DFT results

GeSi<sub>2</sub>O<sub>6</sub> [C222], -1.6% biaxial strain in the (001) plane by GGA-PBEsol => unit-cell parameter a 5.050 Å, unit-cell edge length b 8.886 Å, cell length c 5.768 Å, D<sub>calc</sub> 2.885 g/cc, average nearest-neighbour interatomic distance 1.623 Å, minimum distance from Ge to its nearest neighbors 1.727 Å
Ni<sub>3</sub>Ag<sub>3</sub>Sn<sub>2</sub> [Pm], +1% biaxial strain in the (001) plane by GGA-PBEsol => unit-cell parameter a 5.434 Å, unit-cell edge length b 4.297 Å, cell length c 5.385 Å, D<sub>calc</sub> 9.908 g/cc, average nearest-neighbour interatomic distance 2.603 Å, minimum distance from Ag to its nearest neighbors 2.580 Å
zinc-blende GaN [F-43m], at 3 GPa by GGA-PBE => unit-cell parameter a 4.524 Å, D<sub>calc</sub> 6.008 g/cc, average nearest-neighbour interatomic distance 1.959 Å, minimum distance from Ga to its nearest neighbors 1.959 Å, maximum first-shell Ga–neighbour separation r<sub>max</sub> 1.959 Å, volumetric strain -1.685 %; vs experiment: GaN (zincblende, F-43m) at ambient pressure: density = 6.095 g/cm³; GaN (β, F-43m) at ambient pressure: a = 4.52 Å
Mg<sub>3</sub>SnSe<sub>2</sub>Te<sub>2</sub> [Pmmm], +1.5% uniaxial strain along [001] by r²SCAN => unit-cell parameter a 4.082 Å, unit-cell edge length b 5.973 Å, cell length c 8.376 Å, D<sub>calc</sub> 4.917 g/cc, average nearest-neighbour interatomic distance 2.882 Å, minimum distance from Mg to its nearest neighbors 2.812 Å
scandium niobate (ScNbO<sub>4</sub>) [P-4m2], at 8 GPa by GGA-PBE => unit-cell parameter a 3.479 Å, cell length c 5.137 Å, D<sub>calc</sub> 5.391 g/cc, average nearest-neighbour interatomic distance 2.005 Å, minimum distance from O to its nearest neighbors 1.971 Å, maximum first-shell O–neighbour separation r<sub>max</sub> 2.040 Å
Fe<sub>3</sub>SSe<sub>2</sub> [P4/nmm], -0.8% biaxial strain in the (001) plane by rev-vdW-DF2 => unit-cell parameter a 3.596 Å, cell length c 15.97 Å, D<sub>calc</sub> 5.750 g/cc, average nearest-neighbour interatomic distance 2.227 Å, minimum distance from Fe to its nearest neighbors 2.154 Å, maximum first-shell Fe–neighbour separation r<sub>max</sub> 2.543 Å
cristobalite-type boron phosphate [I-4], -1% biaxial strain in the (001) plane by GGA-PBE => unit-cell parameter a 4.395 Å, cell length c 6.748 Å, D<sub>calc</sub> 2.695 g/cc, average nearest-neighbour interatomic distance 1.484 Å, minimum distance from O to its nearest neighbors 1.473 Å, maximum first-shell O–neighbour separation r<sub>max</sub> 1.542 Å; vs experiment: unstrained BPO4 (I-4): density = 2.81 g/cm³; unstrained BPO4 (tetragonal, ordered low-cristobalite superstructure, I-4): a = 4.34, c = 6.65 Å (293 K, powder X-ray diffraction with LaB6 standard)
Pt2GeSi [Pmc21] by GGA-PBE => unit-cell parameter a 3.688 Å, unit-cell edge length b 6.098 Å, cell length c 5.747 Å, D<sub>calc</sub> 12.61 g/cc, average nearest-neighbour interatomic distance 2.450 Å, minimum distance from Si to its nearest neighbors 2.406 Å
ordered In<sub>0.75</sub>Al<sub>0.25</sub>P<sub>0.75</sub>As<sub>0.25</sub> [Aem2], -0.5% uniaxial strain along [010] by GGA-PBEsol => unit-cell parameter a 8.241 Å, unit-cell edge length b 8.179 Å, cell length c 11.64 Å, D<sub>calc</sub> 4.565 g/cc, average nearest-neighbour interatomic distance 2.447 Å, minimum distance from In to its nearest neighbors 2.536 Å
SnGeSe2 [R-3m] by GGA-PBE => unit-cell parameter a 4.134 Å, cell length c 20.34 Å, D<sub>calc</sub> 5.781 g/cc, average nearest-neighbour interatomic distance 2.894 Å, minimum distance from Sn to its nearest neighbors 2.999 Å, maximum first-shell Sn–neighbour separation r<sub>max</sub> 2.999 Å
TiMn<sub>2</sub>Bi [I4/mcm] by GGA-PBE => unit-cell parameter a 10.43 Å, cell length c 5.394 Å
ordered Hf<sub>0.5</sub>Ti<sub>0.5</sub>GeO<sub>4</sub> [Pm], +2.4% uniaxial strain along [010] by GGA-PBEsol => unit-cell parameter a 6.023 Å, unit-cell edge length b 3.869 Å, cell length c 8.748 Å, D<sub>calc</sub> 4.070 g/cc, average nearest-neighbour interatomic distance 1.813 Å, minimum distance from O to its nearest neighbors 1.743 Å
SrY<sub>2</sub>Ta<sub>2</sub>O<sub>9</sub> [I4/mmm], at 4 GPa by r²SCAN => unit-cell parameter a 3.893 Å, cell length c 24.14 Å, D<sub>calc</sub> 7.003 g/cc, average nearest-neighbour interatomic distance 2.069 Å, average distance from the Y site to its 4 nearest neighbors 2.211 Å
GdAuIn<sub>4</sub> [Cmcm] by PBE+U => unit-cell parameter a 4.493 Å, unit-cell edge length b 17.23 Å, cell length c 7.749 Å
Ru<sub>2</sub>HgSi [P4/mmm] by GGA-PBEsol => unit-cell parameter a 2.924 Å, cell length c 6.781 Å, D<sub>calc</sub> 12.34 g/cc, average nearest-neighbour interatomic distance 2.581 Å, minimum distance from Si to its nearest neighbors 2.475 Å, maximum first-shell Si–neighbour separation r<sub>max</sub> 2.475 Å
BiSbS<sub>3</sub> [Immm], at 4 GPa by r²SCAN+D3(BJ) => unit-cell parameter a 4.331 Å, unit-cell edge length b 5.100 Å, cell length c 20.55 Å, D<sub>calc</sub> 6.247 g/cc, average nearest-neighbour interatomic distance 2.628 Å, minimum distance from S to its nearest neighbors 2.550 Å
Pt2Si3 [P63/mmc] by GGA-PBE => unit-cell parameter a 3.940 Å, cell length c 12.10 Å, D<sub>calc</sub> 9.685 g/cc, average nearest-neighbour interatomic distance 2.478 Å, minimum distance from Pt to its nearest neighbors 2.433 Å, maximum first-shell Pt–neighbour separation r<sub>max</sub> 2.737 Å; vs experiment: Pt2Si3 (P63/mmc): a = 3.841, c = 11.924 Å (film, X-ray diffraction)
ordered InP<sub>0.2</sub>As<sub>0.8</sub> [I-4m2], +1.5% biaxial strain in the (001) plane by GGA-PBE => unit-cell parameter a 4.414 Å, cell length c 30.14 Å, D<sub>calc</sub> 5.117 g/cc, average nearest-neighbour interatomic distance 2.667 Å, minimum distance from In to its nearest neighbors 2.625 Å, maximum first-shell In–neighbour separation r<sub>max</sub> 2.686 Å
NaLiNbO<sub>2</sub> [P3m1] by GGA-PBE => unit-cell parameter a 2.939 Å, cell length c 8.644 Å, D<sub>calc</sub> 3.976 g/cc, average nearest-neighbour interatomic distance 2.121 Å, minimum distance from O to its nearest neighbors 1.959 Å, maximum first-shell O–neighbour separation r<sub>max</sub> 2.318 Å
GST124 (GeSb<sub>2</sub>Te<sub>4</sub>), sheet by GGA-PBE => unit-cell parameter a 4.258 Å, average nearest-neighbour interatomic distance 2.983 Å, z<sub>max</sub> − z<sub>min</sub> of the atomic positions 11.13 Å, minimum distance from Te to its nearest neighbors 2.833 Å, maximum first-shell Te–neighbour separation r<sub>max</sub> 3.303 Å
ordered Si<sub>0.75</sub>Sn<sub>0.25</sub> [P-4m2], -0.8% biaxial strain in the (001) plane by GGA-PBE => unit-cell parameter a 4.030 Å, cell length c 5.827 Å, D<sub>calc</sub> 3.561 g/cc, average nearest-neighbour interatomic distance 2.447 Å, minimum distance from Sn to its nearest neighbors 2.574 Å, maximum first-shell Sn–neighbour separation r<sub>max</sub> 2.574 Å
AgCu<sub>5</sub>Sb<sub>2</sub> [Amm2], +2% biaxial strain in the (001) plane by GGA-PBE => unit-cell parameter a 4.291 Å, unit-cell edge length b 5.832 Å, cell length c 10.42 Å, D<sub>calc</sub> 8.519 g/cc, average nearest-neighbour interatomic distance 2.634 Å, minimum distance from Sb to its nearest neighbors 2.766 Å
CaBe2Ge2-type LaNi<sub>2</sub>As<sub>2</sub>, -2.4% biaxial strain in the (001) plane by GGA-PBE => unit-cell parameter a 4.170 Å, cell length c 9.745 Å, D<sub>calc</sub> 7.959 g/cc, average nearest-neighbour interatomic distance 2.565 Å, minimum distance from Ni to its nearest neighbors 2.395 Å, maximum first-shell Ni–neighbour separation r<sub>max</sub> 2.440 Å; vs experiment: unstrained LaNi2As2 (tetragonal CaBe2Ge2-type, P4/nmm): c = 9.47 Å (diffraction)
V<sub>2</sub>W<sub>3</sub>N<sub>5</sub> [P-6m2] by GGA-PBE => unit-cell parameter a 2.830 Å, cell length c 14.02 Å, D<sub>calc</sub> 12.36 g/cc, average nearest-neighbour interatomic distance 2.139 Å, minimum distance from V to its nearest neighbors 2.093 Å, maximum first-shell V–neighbour separation r<sub>max</sub> 2.113 Å
SC16 copper(I) bromide, at 6 GPa by GGA-PBEsol => unit-cell parameter a 6.602 Å, D<sub>calc</sub> 6.624 g/cc, average nearest-neighbour interatomic distance 2.365 Å, minimum distance from Br to its nearest neighbors 2.365 Å, maximum first-shell Br–neighbour separation r<sub>max</sub> 2.567 Å, volumetric strain -7.499 %; vs experiment: CuBr (γ, F-43m) at ambient pressure: density = 5.132 g/cm³ (289 K, pycnometry)
KScCd<sub>2</sub>F<sub>8</sub> [Cm], -0.75% uniaxial strain along [010] by GGA-PBE => unit-cell parameter a 17.58 Å, unit-cell edge length b 4.093 Å, cell length c 6.603 Å, D<sub>calc</sub> 3.265 g/cc, average nearest-neighbour interatomic distance 2.103 Å, minimum distance from Sc to its nearest neighbors 1.931 Å
B-Ta2O5 [C2/c], at 4 GPa by r²SCAN => unit-cell parameter a 12.76 Å, unit-cell edge length b 4.825 Å, cell length c 5.493 Å, D<sub>calc</sub> 8.975 g/cc, average nearest-neighbour interatomic distance 1.893 Å, minimum distance from Ta to its nearest neighbors 1.842 Å; vs experiment: Ta2O5 (C2/c): a = 12.785, b = 4.854, c = 5.528 Å (X-ray powder diffraction, on the paper's own axes); Ta2O5 (rhombic) at ambient pressure: density = 8.2 g/cm³
Sr<sub>2</sub>Fe<sub>7</sub>F<sub>18</sub> [P-1] by PBE+U => unit-cell parameter a 7.046 Å, unit-cell edge length b 7.487 Å, cell length c 7.784 Å
PdNiSi<sub>2</sub> [Pmn2<sub>1</sub>], +1% biaxial strain in the (010) plane by LDA => unit-cell parameter a 3.425 Å, unit-cell edge length b 5.283 Å, cell length c 5.831 Å, D<sub>calc</sub> 6.966 g/cc, average nearest-neighbour interatomic distance 2.328 Å, minimum distance from Pd to its nearest neighbors 2.319 Å
SbNi<sub>3</sub>O<sub>6</sub> [R3] by PBE+U => unit-cell parameter a 5.139 Å, cell length c 13.94 Å
rhodium ditelluride (RhTe<sub>2</sub>) [Pnnm], +0.5% uniaxial strain along [010] by GGA-PBEsol => unit-cell parameter a 5.382 Å, unit-cell edge length b 6.433 Å, cell length c 4.068 Å, D<sub>calc</sub> 8.444 g/cc, average nearest-neighbour interatomic distance 2.645 Å, minimum distance from Te to its nearest neighbors 2.645 Å; vs experiment: unstrained RhTe2 (pyrite, Pa-3): density = 8.89 g/cm³ (polycrystal, X-ray density from lattice parameter)
Nb2W2Se7Te [Cm], +3% biaxial strain in the (100) plane by PBE+D3(BJ) => unit-cell parameter a 25.92 Å, unit-cell edge length b 3.484 Å, cell length c 6.029 Å, D<sub>calc</sub> 7.741 g/cc, average nearest-neighbour interatomic distance 2.579 Å, minimum distance from Te to its nearest neighbors 2.745 Å